First-principles data

formula & symmetry & system & functional & remark & result & observed \\
\hline
monoclinic ZrS$_{3}$(001) on top of cubic GaAs(110) & - & - & r2SCAN+rVV10 with HSE06 band edges & - & VBM of ZrS$_{3}$ relative to GaAs -1.23 eV; CBM of ZrS$_{3}$ relative to GaAs -0.569 eV & - \\
Fm-3m ZrC(100) on Fm-3m CaO(100) & - & - & r2SCAN+rVV10 & this method failed a lab check: work of separation & work of interfacial separation 2.25 J/m2 & - \\
VN(100) contact to single-layer MoSe$_{2}$ & - & - & r2SCAN+rVV10 with HSE06 band edges & this method failed a lab check: a barrier's change between two contacts, against spectra & n-SBH 0.348 eV; p-SBH 1.46 eV & - \\
trigonal Ti$_{2}$O(01$\bar{1}$1)/hexagonal AlN(11$\bar{2}$0) interface, lattice match 2 & - & - & r2SCAN+rVV10 & this method failed a lab check: work of separation & work of interfacial separation 2.01 J/m2 & - \\
cubic KMgF$_{3}$(100) on top of tetragonal AlInP$_{2}$(100) [zincblende (110)], lattice match 4 & - & - & r2SCAN+rVV10 with HSE06 band edges & - & VBM of KMgF$_{3}$ relative to AlInP$_{2}$ -4.43 eV; CBM of KMgF$_{3}$ relative to AlInP$_{2}$ 3.18 eV & - \\
cubic LiF(100) on top of orthorhombic Sr$_{2}$Sn(001) & - & - & r2SCAN+rVV10 with HSE06 band edges & - & VBM of LiF relative to Sr$_{2}$Sn -7.99 eV; CBM of LiF relative to Sr$_{2}$Sn 3.33 eV & - \\
I4/mcm Mo2B(101) on P63mc AlN(11-20) & - & - & r2SCAN+rVV10 with HSE06 band edges & this method failed a lab check: a barrier's change between two metals on one substrate & n-SBH 2.38 eV; p-SBH 3.27 eV & - \\
VMgO$_{2}$ & No. 227 & - & DFT (r2SCAN) & - & E(lowest non-FM order) − E(FM) -315 meV per magnetic atom & - \\
Ibam SiS2(110) on P21/m ZrS3(001) & - & - & r2SCAN+rVV10 & - & work of interfacial separation 0.171 J/m2; shortest distance across the interface 3.37 angstrom; interface dipole 0.0179 eV & - \\
In$_{0.25}$Ga$_{0.75}$As$_{0.6875}$Sb$_{0.3125}$/Al$_{0.5625}$Ga$_{0.4375}$As$_{0.4375}$Sb$_{0.5625}$ heterojunction, strained to InP (001) & - & - & HSE06 + spin-orbit coupling & - & CBM of Al$_{0.5625}$Ga$_{0.4375}$As$_{0.4375}$Sb$_{0.5625}$ relative to In$_{0.25}$Ga$_{0.75}$As$_{0.6875}$Sb$_{0.3125}$ 0.789 eV; VBM of In$_{0.25}$Ga$_{0.75}$As$_{0.6875}$Sb$_{0.3125}$ relative to Al$_{0.5625}$Ga$_{0.4375}$As$_{0.4375}$Sb$_{0.5625}$ 0.110 eV; theoretical E$_{g}$(In$_{0.25}$Ga$_{0.75}$As$_{0.6875}$Sb$_{0.3125}$) 0.550 eV; theoretical E$_{g}$(Al$_{0.5625}$Ga$_{0.4375}$As$_{0.4375}$Sb$_{0.5625}$) 1.45 eV & - \\
I41/amd BaCu2O2(101) on I41/amd SrCu2O2(101), fit 2 & - & - & r2SCAN+rVV10 with HSE06 band edges & - & VBM of BaCu$_{2}$O$_{2}$ relative to SrCu$_{2}$O$_{2}$ 0.175 eV; CBM of BaCu$_{2}$O$_{2}$ relative to SrCu$_{2}$O$_{2}$ -0.334 eV & - \\
corundum-type Ga$_{2}$O$_{3}$ & - & - & DFT (r2SCAN) & - & average volume per atom 9.6 Å³/atom & Ga2O3 (C2/m): volume 10.44 Å³/atom (273 K, diffraction) \\
cubic CaO(100)/cubic CdTe(110) interface, lattice match 2 & - & - & r2SCAN+rVV10 & - & work of interfacial separation 0.317 J/m2; shortest distance across the interface 2.23 angstrom; interface dipole -1.15 eV & - \\
cubic Al(100)/tetragonal CdZnTe$_{2}$(001) [zincblende (100)] interface & - & - & r2SCAN+rVV10 & this method failed a lab check: work of separation & work of interfacial separation 0.590 J/m2 & - \\
cubic BaF$_{2}$(111)/monoclinic LuNbO$_{4}$(010) interface & - & - & r2SCAN+rVV10 & - & work of interfacial separation 0.715 J/m2; shortest distance across the interface 2.14 angstrom; interface dipole -1.20 eV & - \\
Al$_{2}$IrNi$_{4}$Ti & No. 139 & partner: Cu(001) & DFT (r2SCAN) & - & adhesion work on the Cu(001) surface (r2SCAN meta-GGA) 2.77 J/m2; wetting ratio with the copper (001) surface calculated using the r²SCAN meta-GGA 0.79 & - \\
cubic MgS(100) on top of tetragonal CuBS$_{2}$(101) & - & - & r2SCAN+rVV10 with HSE06 band edges & - & VBM of MgS relative to CuBS$_{2}$ -1.47 eV; CBM of MgS relative to CuBS$_{2}$ -0.371 eV & - \\
Fm-3m Au(111) on Fm-3m BaS(100), fit 2 & - & - & r2SCAN+rVV10 & this method failed a lab check: work of separation & work of interfacial separation 0.814 J/m2 & - \\
Hf$_{3}$Si$_{2}$ contact on BAs(001) & - & - & DFT (r2SCAN) & - & energy per unit interface area 0.484 J/m2 & - \\
TiO$_{2}$(110) [P4$_{2}$/mnm] on top of hexagonal WSe$_{2}$(0001) & - & - & r2SCAN+rVV10 with HSE06 band edges & - & VBM of TiO$_{2}$ relative to WSe$_{2}$ -2.55 eV; CBM of TiO$_{2}$ relative to WSe$_{2}$ -0.595 eV & - \\
V$_{3}$Si contact on Si(100) & - & - & r2SCAN with HSE06 band edges & - & n-SBH 0.455 eV; p-SBH 0.664 eV & - \\
F-43m YNiBi(110) on Fd-3m La2Hf2O7(110) & - & - & r2SCAN+rVV10 with HSE06 band edges & - & VBM of YNiBi relative to La$_{2}$Hf$_{2}$O$_{7}$ 4.71 eV; CBM of YNiBi relative to La$_{2}$Hf$_{2}$O$_{7}$ -0.979 eV & - \\
P-3m1 MgCl2(0001) on P-4m2 HgCdTe2(100) [zincblende (110)] & - & - & r2SCAN+rVV10 with HSE06 band edges & - & VBM of MgCl$_{2}$ relative to HgCdTe$_{2}$ -3.76 eV; CBM of MgCl$_{2}$ relative to HgCdTe$_{2}$ 2.81 eV & - \\
w-BN & - & - & r2SCAN+rVV10 & - & formation enthalpy -1.35 eV atom⁻¹ & formation enthalpy -263.2 kJ/mol (powder, 298.15 K, fluorine bomb calorimetry) \\